formula & symmetry & theory & B$_{0}$ [GPa] & experiment \\
\hline
zircon-type BVO & - & revPBE+D3 & 116 & BiVO4 (C2/c): bulk modulus = 150 GPa \\
rock-salt magnesium sulfide & Fm$\bar{3}$m & r2SCAN, Reuss's bound at 300 K & 75 & bulk modulus = 78.9 GPa (powder, high-pressure equation of state) \\